Simulation summary

compound, space group, case, functional, calculated band gap [eV], experiment
C₄CdHgN₄S₄, I4̄, -3% axial strain in the [100] direction, HSE06, 3.64, unstrained C4CdHgN4S4 (I-4): band gap 3.27 eV